## EuCo2Al9 [P6/mmm]
DFT (PBEsol) results
calculated band gap: 0.00 eV

## hexagonal Ag2O, +4.5% biaxial strain in the (0001) plane, other dimensions held
DFT (PBEsol) results
remark: without LO-TO splitting
highest zone-center phonon: 264 cm⁻¹
measured: unstrained Ag2O (Pn-3m): highest zone-centre phonon = 540 cm⁻¹ (powder, 300 K, far-infrared absorption)

## AlB3N4 [Imm2], at 8 GPa
HSE06@PBE results
calculated band gap: 3.08 eV

## cubic SrTiO3, +1.2% uniaxial strain along [110]
hybrid DFT (HSE06) results
calculated smallest direct gap: 3.623 eV
measured: unstrained SrTiO3 (perovskite, Pm-3m): smallest direct gap = 3.75 eV (ellipsometry)

## Zr2N2O [P1], -4.5% uniaxial strain along [001]
DFT (r2SCAN) results
calculated band gap: 2.19 eV

## MnFeCo3Ni3 [R-3m], -0.8% biaxial strain in the (0001) plane
DFT (PBEsol) results
volume: 10.5 Å³ per atom

## Ir2CoNi5Si8 [Pm], at 6 GPa
DFT (r2SCAN) results
density of states within about 0.4 eV of the Fermi level: 0.291 states/eV per atom

## ordered Ge0.25Si0.75 [Pmn21], -1.5% biaxial strain in the (001) plane
DFT-LDA results
lowest optical phonon at the zone centre (negative if imaginary): 96.77 cm⁻¹

## ordered Ga0.5Al1.5NP [Pm]
DFT (PBE) results
electron effective mass: 0.23 electron masses

## GeBiSbTe4, sheet
DFT (PBE) results
lattice constant a: 4.298 Å
mean distance to the nearest neighbour: 3.005 Å
height between the outermost atoms: 11.22 Å
shortest distance from Te to its first shell of neighbours: 2.845 Å
longest distance from Te to its first shell of neighbours: 3.312 Å

## NiPd [Pm-3m], at 1.5 GPa
DFT (PBEsol) results
lattice constant a: 2.926 Å
density: 10.95 g/cm³
mean distance to the nearest neighbour: 2.534 Å
mean distance from the Pd site to its 8 nearest neighbours: 2.534 Å

## L12 Ni3Pt [Pm-3m]
r2SCAN+rVV10 results
density of states within about 0.2 eV of the Fermi level: 1.242 states/eV per atom
spin polarisation near the Fermi level: -76.43 %
largest spin moment on one atom: 0.822 μB

## RbCuO [I4/mmm]
SevenNet-l3i5 (machine-learned potential) results
volume: 22.6 Å³ per atom
measured: volume = 22.04 Å³/atom (diffraction)

## Pd3Cu [Cmmm], +1.6% biaxial strain in the (001) plane
DFT (PBEsol) results
lattice constant a: 5.453 Å
lattice constant b: 7.787 Å
lattice constant c: 2.670 Å
density: 11.21 g/cm³
mean distance to the nearest neighbour: 2.670 Å
shortest distance from Cu to its first shell of neighbours: 2.670 Å

## Ga4Al2P3Sb3 [P-4m2], -1.2% uniaxial strain along [110]
PW91 results
remark: doubtful: the gap is so narrow that the bands may be inverted
electron effective mass: 0.05 electron masses

## Mg3Hg2ZnS6 [P3m1]
rVV10+SOC results
volume: 23.8 Å³ per atom

## Mg4NSbBr2 [I-4m2]
PBE+D3 results
volume: 21.5 Å³ per atom

## SnC3O8 [C2]
SevenNet-0 (machine-learned potential) results
remark: without LO-TO splitting
highest zone-center phonon: 1157 cm⁻¹

## ordered Mg0.5Cd0.5Se [P3m1], on the lattice of MgCdS2
PET-MAD-S 1.6 (machine-learned potential) results
remark: without LO-TO splitting
highest zone-center phonon: 336 cm⁻¹

## Hf2Ni2GeSi [Pmn21]
MACE-MPA-0 (machine-learned potential) results
formation energy: -0.82 eV per atom

## Dy4Rh6CoSi6 [Im-3m]
DFT (PBE) results
formation energy: -0.94 eV per atom

## CdCrMnO4 [C2/c], +5.4% shear strain between [100] and [010]
DFT (PBEsol) results
mean distance to the nearest neighbour: 1.962 Å
shortest distance from O to its first shell of neighbours: 1.889 Å
longest distance from O to its first shell of neighbours: 2.245 Å

## cubic BaSnO3 [Pm-3m], -1.5% uniaxial strain along [001]
revPBE results
electron effective mass: 0.14 electron masses
measured: BaSnO3 (cubic perovskite, Pm-3m): electron mass = 0.19 m_e (film, 1.6e+19 carriers per cm³, n-type doped)

## HfPtS2Se2 [P2/m], +3.38% shear strain between [001] and [010]
PBE+D3(BJ) results
mean distance to the nearest neighbour: 2.489 Å
shortest distance from Hf to its first shell of neighbours: 2.539 Å
longest distance from Hf to its first shell of neighbours: 2.658 Å